[HSE06] Ag₂Cu₂O₃ (space group I4₁/amd): calculated energy gap = 2.27 eV; vs experimental value: Ag2Cu2O3 (I41/amd): optical gap 2.2 eV (direct, RF magnetron sputtered film)
[HSE06] CuI (space group P4/nmm): calculated energy gap = 2.92 eV; vs experimental value: CuI (γ, F-43m): band gap 3.1 eV (direct)
[DD-r2SCANH] Li₄Ti₅O₁₂ (space group C2/c): calculated energy gap = 5.16 eV; vs experimental value: Li4Ti5O12 (alloy, Fd-3m): band gap 3.14 eV (film, 295 K, spectroscopic ellipsometry)
[r2SCAN] CaPtSi₃ (space group I4mm): calculated energy gap = 0.00 eV; vs experimental value: band gap 0 eV (a metal, no gap)
[HSE06] scheelite-type PbWO₄: calculated energy gap = 4.31 eV; vs experimental value: band gap 3.9 eV (scheelite)
[r2SCAN] SrCuSi (space group P6₃/mmc): calculated energy gap = 0.00 eV
[HSE06] LaOBr (space group P4/nmm): calculated energy gap = 5.18 eV; vs experimental value: band gap 5.35 eV (powder, diffuse reflectance)
[GW (G₀W₀@r2SCAN)] KSc₂F₇ (space group C2/m): calculated energy gap = 11.02 eV